{"formula": "MgO", "sg": "P3m1", "case": "H_O (site 4 of 6), 1 in 24", "xc": "AM05", "computed widest DOS gap near the Fermi level EF [eV]": 3.604, "computed energy gap between occupied and unoccupied states [eV]": 0.000, "expt.": "undoped MgO (Fm-3m): band gap 7.83 eV"}
{"formula": "Ca2CoTeO6", "sg": "P21/c", "case": "In substituting for Ca, 1 in 8", "xc": "r2SCAN+rVV10", "computed widest DOS gap near the Fermi level EF [eV]": 0.739, "computed energy gap between occupied and unoccupied states [eV]": 0.000}
{"formula": "NaTlO2", "sg": "P63/mmc", "case": "neutral O vacancy, 32-atom cell", "xc": "HSEsol", "computed widest DOS gap near the Fermi level EF [eV]": 1.052, "computed energy gap between occupied and unoccupied states [eV]": 1.052}
{"formula": "In₂Ga₃Al₂Sb₇", "sg": "Imm2", "case": "In_Al× (site 2 of 2), 28-atom cell", "xc": "hybrid DFT (HSE06)", "computed widest DOS gap near the Fermi level EF [eV]": 0.806, "computed energy gap between occupied and unoccupied states [eV]": 0.806}
{"formula": "Cs₄Fe₂O₅", "sg": "C2/c", "case": "Ge_Fe, 1 in 8", "xc": "hybrid DFT (HSE06)", "remark": "not the ground state; doubtful", "computed widest DOS gap near the Fermi level EF [eV]": 1.394}
{"formula": "LiLa2FeO6", "sg": "R-3", "xc": "TPSSh", "remark": "not the ground state", "computed widest DOS gap near the Fermi level EF [eV]": 1.637, "computed energy gap between occupied and unoccupied states [eV]": 1.637, "highest spin moment of any atom [μB]": 2.506}
{"formula": "A-Gd₂O₃", "case": "Se_O (4-fold site), 1 in 18", "xc": "hybrid DFT (HSE06)", "computed widest DOS gap near the Fermi level EF [eV]": 4.164, "computed energy gap between occupied and unoccupied states [eV]": 4.164, "total spin moment per cell [μB]": 84, "highest spin moment of any atom [μB]": 6.948, "expt.": "undoped Gd2O3 (Ia-3): band gap 5.4 eV (at an unstated temperature)"}
{"formula": "ZrF₄", "case": "2D sheet", "xc": "DFT (r2SCAN)", "computed widest DOS gap near the Fermi level EF [eV]": 6.346, "computed energy gap between occupied and unoccupied states [eV]": 6.346}
{"formula": "MgCd3SSe3", "sg": "Cm", "case": "Li substituting for Mg, 1 in 4", "xc": "hybrid DFT (HSE06)", "computed widest DOS gap near the Fermi level EF [eV]": 2.017, "computed energy gap between occupied and unoccupied states [eV]": 0.000}
{"formula": "ilmenite-type ZnSnO3", "sg": "R-3", "case": "Ta substituting for Zn, 1 in 8", "xc": "hybrid DFT (HSE06)", "computed widest DOS gap near the Fermi level EF [eV]": 1.837, "computed energy gap between occupied and unoccupied states [eV]": 0.000, "expt.": "undoped ZnSnO3 (R-3): optical gap 3.7 eV (at an unstated temperature, by optical absorption)"}
{"formula": "Lu₂Si₂O₇", "sg": "P2₁/m", "case": "v_O× (site 3 of 5), 44-atom cell", "xc": "hybrid DFT (HSE06)", "computed widest DOS gap near the Fermi level EF [eV]": 5.570, "computed energy gap between occupied and unoccupied states [eV]": 5.570, "expt.": "undoped Lu2Si2O7 (C2/m): optical gap 7.15 eV (10 K, exciton peak in synchrotron VUV luminescence excitation)"}
{"formula": "AgSbO₃", "sg": "C2/m", "case": "Bi_Sb, 1 in 6", "xc": "hybrid DFT (HSE06)", "computed widest DOS gap near the Fermi level EF [eV]": 1.519, "computed energy gap between occupied and unoccupied states [eV]": 1.519, "expt.": "undoped AgSbO3 (phase not stated): band gap 2.58 eV"}
{"formula": "SrSbAsO₆", "sg": "P312", "case": "Cuᵢ×, 27-atom cell", "xc": "hybrid DFT (HSE06)", "computed widest DOS gap near the Fermi level EF [eV]": 2.952, "computed energy gap between occupied and unoccupied states [eV]": 0.000}
{"formula": "ordered Mg₀.₂₅Cd₀.₇₅S", "sg": "P3m1", "case": "In_Mg, 1 in 4", "xc": "DFT (PBEsol)", "computed widest DOS gap near the Fermi level EF [eV]": 1.108, "computed energy gap between occupied and unoccupied states [eV]": 0.000}
{"formula": "ordered Cd₀.₄Zn₀.₆S", "sg": "C2", "case": "Hg_Zn (site 2 of 2), 1 in 9", "xc": "PBE0", "computed widest DOS gap near the Fermi level EF [eV]": 3.148, "computed energy gap between occupied and unoccupied states [eV]": 3.148}
{"formula": "Sr₂HgPBi", "sg": "P1̄", "case": "As_Bi, 1 in 6", "xc": "hybrid DFT (HSE06)", "computed widest DOS gap near the Fermi level EF [eV]": 0.231, "computed energy gap between occupied and unoccupied states [eV]": 0.231}
{"formula": "Li2HgSiSe4", "sg": "I-42m", "case": "neutral Se vacancy, 32-atom cell", "xc": "hybrid DFT (HSE06)", "computed widest DOS gap near the Fermi level EF [eV]": 1.786, "computed energy gap between occupied and unoccupied states [eV]": 1.786}
{"formula": "KH₃O₂", "sg": "P2₁/c", "xc": "RS-DDH", "computed widest DOS gap near the Fermi level EF [eV]": 8.568, "computed energy gap between occupied and unoccupied states [eV]": 8.568}
{"formula": "Pb₄SnZnTe₆", "sg": "P1", "xc": "DFT (PBEsol)", "computed widest DOS gap near the Fermi level EF [eV]": 0.234, "computed energy gap between occupied and unoccupied states [eV]": 0.234}
{"formula": "CuCrO₂", "sg": "C2/m", "case": "Hᵢ×, 32-atom cell", "xc": "GW (G0W0@r2SCAN)", "remark": "doubtful", "computed widest DOS gap near the Fermi level EF [eV]": 0.962, "expt.": "undoped CuCrO2 (R-3m): band gap 3.2 eV"}
{"formula": "CaSn₄Se₅", "sg": "Immm", "xc": "hybrid DFT (HSE06)", "computed widest DOS gap near the Fermi level EF [eV]": 0.336, "computed energy gap between occupied and unoccupied states [eV]": 0.336}
{"formula": "CoI₃", "sg": "C2/m", "case": "v_I× (site 1 of 2), 32-atom cell", "xc": "rVV10", "remark": "doubtful: the moment doesn't fit the electron count, so bands are partly filled on this k-mesh", "computed widest DOS gap near the Fermi level EF [eV]": 0.283, "computed energy gap between occupied and unoccupied states [eV]": 0.000}
{"formula": "Bi₂SiO₅", "sg": "Cmc2₁", "case": "Ti_Bi, 1 in 8", "xc": "hybrid DFT (HSE06)", "computed widest DOS gap near the Fermi level EF [eV]": 2.361, "computed energy gap between occupied and unoccupied states [eV]": 2.361, "total spin moment per cell [μB]": 1, "highest spin moment of any atom [μB]": 0.751}
{"formula": "minium (Pb₃O₄)", "xc": "DD-RSH-CAM", "computed widest DOS gap near the Fermi level EF [eV]": 2.682, "computed energy gap between occupied and unoccupied states [eV]": 2.682, "expt.": "band gap 2.1 eV (powder, optical)"}